According to DFT (LDA), α-cristobalite SiO2 (P41212) has a volume of 13.9 Å³/atom. Measurements on SiO2 (P41212) find a volume of 14.11 Å³/atom (10 K, diffraction).
According to DFT (LDA), a 2D slab of tin vanadium sulfide SnVS4 has a vacuum work function of 6.07 eV.
According to DFT (PBE), In (Fm-3m) has a volume of 27.3 Å³/atom. When In (I4/mmm) is measured, the volume is 26.14 Å³/atom (diffraction).
At the PW91 level, a 2D slab of ReSSe (remark: doubtful) shows a vacuum work function of 4.35 eV.
At the PBE+U level, the manganese tantalum oxide Mn4Ta2O9 (P-3c1) shows a volume of 12.1 Å³/atom.
According to PBE+D3(BJ), BiTeCl (P63mc) (+3% biaxial strain in the (0001) plane) has a unit-cell edge length a of 4.371 Å, a unit cell dimension c of 11.98 Å, a mass per unit volume of 6.233 g/cc, an average nearest-neighbor distance ⟨d_NN⟩ of 3.008 Å, a shortest center-to-vertex distance in the Cl coordination polyhedron of 2.990 Å and a maximum first-shell bond length around chlorine of 2.990 Å. When BiTeCl (hexagonal layered low-pressure phase, P63mc) is measured, a = 4.245, c = 12.399 Å (single crystal, single-crystal XRD).
According to DFT (PBEsol), the titanium tin sulfide TiSnS4 (Imma) (at 1 GPa) has a volume of 20.7 Å³/atom.
At the DFT (PBEsol) level, the Fe-Co-Pt compound FeCo2Pt (C2/m) shows a D(E) averaged from about 0.2 eV below to about 0.2 eV above E_F of 1.235 states/eV per atom, an average band velocity magnitude at E_F of 2.561 10⁵ m/s, a spin polarization near the Fermi level of -73.86 % and a largest atomic spin magnetic moment of 2.702 μB.
According to DFT (PBE), RbLuS2 (R-3m) (on the lattice of CsLuS2) has a min. optical phonon freq. at Γ (imag. as negative) of 53.47 cm^-1, a ⟨ε_∞⟩ of 4.758, a mean long-wavelength refractive index of 2.181 and an optical birefringence (extraordinary minus ordinary) of -0.210.
According to GFN1-xTB (tight binding), ordered GaP0.25As0.5Sb0.25 (Amm2) (remark: without LO-TO splitting) has a maximum zone-center phonon frequency (no LO-TO splitting) of 284 cm^-1.
At the PET-OMat-S (machine-learned potential) level, Li2AlPTe (P4/mmm) (on the lattice of Li2GaPTe) (remark: without LO-TO splitting) shows a maximum zone-center phonon frequency (no LO-TO splitting) of 399 cm^-1.
At the DFT (PBE) level, Ti3CN2 (P-3m1) (+1.6% biaxial strain in the (0001) plane) shows a volume of 10.0 Å³/atom.